DFT results

Q: What does DFT (LDA) give for NaInO2 (space group No. 166) (-0.5% [0001] uniaxial strain)?
A: The volume per atom is 12 A^3/atom.

As measured, TiC (Fm-3m) has a volume of 10.13 Å³/atom (diffraction).
Task: estimate the rVV10 result for rock-salt TiC (space group No. 225).
Answer: volume per atom 10 A^3/atom

Task: estimate the EAM (force field) result for CoAl3 (space group No. 123).
Answer: volume per atom 15 A^3/atom

Task: estimate the r2SCAN+rVV10 result for alpha-LiFeO2-type LiInO2.
Answer: volume per atom 11 A^3/atom